First-principles data

At the PET-OMat-S (machine-learned potential) level, Ru2Rh (space group Cmcm) (-2.4% uniaxial strain along [100]) shows an average volume per atom of 13.7 Å3/atom.

At the DFT (PBEsol) level, Mg3Zn2S5 (space group Immm) (-2% uniaxial strain along [010]) shows an average volume per atom of 16.6 Å3/atom.

According to PET-MAD-S 1.6+D3(BJ) (machine-learned potential), MgCdW2O8 (space group P2) has an average volume per atom of 11.6 Å3/atom.

Experimentally, Nb (Im-3m) has a volume of 18.56 Å³/atom (diffraction). At the GFN1-xTB (tight binding) level, fcc Nb shows an average volume per atom of 19.1 Å3/atom.

According to PET-OMat-S (machine-learned potential), FeHfO3 (space group R-3) has an average volume per atom of 12.1 Å3/atom.

According to rigid-ion Morse (force field), MgZn2O3 (space group Cm) has an average volume per atom of 11.8 Å3/atom.

At the DFT (PBE) level, In4GaAlSb6 (space group Pm) shows an average volume per atom of 34.3 Å3/atom.

At the MACE-MPA-0 (machine-learned potential) level, Ga5AlN2P4 (space group Cm) (-1% uniaxial strain along [010]) shows an average volume per atom of 17.4 Å3/atom.

At the DFT (PBEsol) level, ScTaSbP (space group P-6m2) (P-6m2 order with 5% unlike pairs) shows an average volume per atom of 19.6 Å3/atom.

According to DFT (PBE), HfTi3O8 (space group C2/m) (+0.75% uniaxial strain along [001]) has an average volume per atom of 11.2 Å3/atom.

According to PET-MAD-S 1.6 (machine-learned potential), Cu3PBi (space group Pmm2) (remark: doubtful: it relaxed to a cell whose proportions differ from the given one's by over 8%) has an average volume per atom of 18.1 Å3/atom.

Experiment gives ZnO (P63mc) a volume of 11.90 Å³/atom (298 K, diffraction). According to DFT (r2SCAN), ZnO (space group F-43m) has an average volume per atom of 11.9 Å3/atom.